Computed values

orthorhombic tridymite (silicon dioxide) in #20, +4.5% [010] uniaxial strain / Tersoff (force field) / energy relative to the unstrained cell 9.301 meV/atom / uniaxial stress, positive in tension 4.469 GPa
Pb₆SSe₃Te₂ in #6, +3% [001] uniaxial strain / GFN1-xTB (tight binding) / energy relative to the unstrained cell 0.507 meV/atom / uniaxial stress, positive in tension 0.281 GPa
AlMo₂Ti in #225 / PBE / density of states within about 0.2 eV of the Fermi level 1.550 states/eV per atom / mean Fermi velocity 2.922 10⁵ m/s
AlGaInAs₃ in #156 / PET-OMat-S (machine-learned potential) / bulk modulus 57 GPa
ScGe2SbTe5 in P3m1 / LDA / energy of formation -0.41 eV/atom
CrZrN₂ in #187 / PET-OMat-S (machine-learned potential) (remark: not the ground state; without LO-TO splitting) / top optical phonon 588 cm-1
Al₂PBi in #160 / PBEsol / density 4.755 g/cm³ / mean distance to the nearest neighbour 2.469 Å / lattice constant a 4.157 Å / lattice constant c 20.58 Å / mean distance from the Bi site to its 4 nearest neighbours 2.666 Å
ordered In₁.₅Al₀.₅O₃ in #8, under an applied pressure of 4 GPa / LDA / calculated band gap 1.42 eV
PdPt2Ni in Pmmm / PET-OMat-S (machine-learned potential) / volume 14.4 Å³/atom
In₂AsAlN₄ in #82 / r2SCAN / hole mass (harmonic mean over directions) 1.437 m_e
Ni₇Pt₅Fe₄ in #115, +3% [100]/[001] shear strain / PBEsol / mean distance to the nearest neighbour 2.529 Å / shortest distance from Ni to its first shell of neighbours 2.514 Å / longest distance from Ni to its first shell of neighbours 2.727 Å
ferroselite (iron diselenide) / PW91 / volume 16.8 Å³/atom; vs experiment: volume = 16.58 Å³/atom (diffraction)
Ru4Ge3Sn in R3 / vdW-DF-cx / volume 15.2 Å³/atom
TaLaBa₂S₆ in #225, under an applied pressure of 4 GPa / MACE-MPA-0 (machine-learned potential) / bulk modulus 80 GPa
Pb₃Ga in #194, +1% equibiaxial strain in (0001) / MACE-MPA-0 (machine-learned potential) / energy relative to the unstrained cell 0.854 meV/atom / mean in-plane stress, positive in tension 0.458 GPa
δ3-molybdenum mononitride, +0.8% equibiaxial strain in (0001) / r2SCAN / volume 10.2 Å³/atom; vs experiment: unstrained MoN (P63mc): volume = 10.01 Å³/atom (diffraction)
PtPdGeSi in P21/m, on the lattice of PtNiGeSi / LDA / density of states within about 0.2 eV of the Fermi level 0.262 states/eV per atom
AgK₂SbBr₆ in #225, under an applied pressure of 3 GPa / HSE06@PBE / calculated smallest direct gap 2.671 eV
NbNi3 in Pmmn, -2% biaxial strain in the (001) plane / PBEsol / density of states within about 0.2 eV of the Fermi level 0.642 states/eV per atom
ordered TiS₀.₅Se₀.₇₅Te₀.₇₅ in #156, lattice fixed to that of Mo₄S₂Se₃Te₃ / r2SCAN+rVV10+SOC / density of states within about 0.4 eV of the Fermi level 0.653 states/eV per atom
Mn₃Pr₂Ge₄ in #14 / PBE / lattice constant a 7.133 Å / lattice constant b 7.198 Å / lattice constant c 7.220 Å / β of the conventional cell 111.0 °
hcp rhenium / EAM (force field) / elastic constant C44 158.8 GPa / Poisson's ratio (Hill average) 0.307 / longitudinal speed of sound in a polycrystal 5.375 km/s / transverse speed of sound in a polycrystal 2.834 km/s / elastic Debye temperature 385.1 K; vs experiment: C44 = 162.5 GPa (single crystal, 298 K), Poisson's ratio = 0.286 (hcp (A3)), longitudinal speed of sound = 5.36 km/s (298 K), transverse speed of sound = 2.89 km/s (polycrystal), Debye temperature = 415 K (hcp)
HfNbCr2Mo4 in P4/mmm / PBEsol (remark: doubtful: the average over energy may be far from the value at the Fermi level itself, and can even change the other way) / density of states within about 0.2 eV of the Fermi level 0.680 states/eV per atom
Ga3AlO6 in Cm, at 12 GPa / SevenNet-l3i5 (machine-learned potential) / volume 9.9 Å³/atom
La2Mn3Ir3Ge4 in P2/m, -1.5% biaxial strain in the (001) plane / r2SCAN / net moment 0.64 μB/atom
SrHfO3 in Cmcm, +1% uniaxial strain along [100] / PBE (remark: doubtful) / hole mass (harmonic mean over directions) 1.792 m_e
Li5PS4Cl2 in Amm2, -0.5% biaxial strain in the (001) plane / GLLB-SC / mean electron mass 1.20 m_e
Ni₂EuGe₂ in #139, -1.5% [110] uniaxial strain / SevenNet-l3i5 (machine-learned potential) / volume 17.2 Å³/atom
orthorhombic nickel monosilicide in #62, -1.6% equibiaxial strain in (010) / PBEsol / volume 11.7 Å³/atom; vs experiment: unstrained NiSi (Pnma): volume = 12.10 Å³/atom (diffraction)
15R-silicon carbide / LDA / calculated smallest direct gap 3.196 eV; vs experiment: SiC (3C, F-43m): smallest direct gap = 6.0 eV (298 K)
ordered Zr₀.₅Ti₀.₅Si in #31, +0.8% equibiaxial strain in (010) / PBE / volume 16.5 Å³/atom
NbInS₄ in #187, +2% [11-20] uniaxial strain / PBE+D3(BJ) / lattice constant a 3.394 Å / lattice constant c 11.93 Å / density 4.622 g/cm³ / mean distance to the nearest neighbour 2.540 Å / shortest distance from Nb to its first shell of neighbours 2.483 Å / longest distance from Nb to its first shell of neighbours 2.498 Å